Computed values

formula  space group  case  functional  result  expt.
BaCuCoAs2  I-4m2  -3% biaxial strain in the (001) plane, other dimensions held  DFT (PBE)  average nearest-neighbor distance 2.566 angstrom; shortest Cu nearest-neighbour distance 2.371 angstrom; distance from Cu to its farthest first-shell neighbor 2.371 angstrom  -
Bi5SbSe6  P3m1, #156  -  PBE+D3(BJ)  heat of formation -0.30 eV atom⁻¹  -
L12 LaPb3  Pm-3m, #221  -  DFT (r2SCAN)  V/N 30.2 Å³ per atom  volume = 29.52 Å³/atom (diffraction)
CoAu2InSb  P3m1, #156  -  DFT (r2SCAN)  D(E) averaged from about 0.2 eV below to about 0.2 eV above E_F 0.633 states/eV per atom; spin polarisation in the vicinity of the Fermi level -47.52 %; maximum site-projected spin moment 2.046 μ_B  -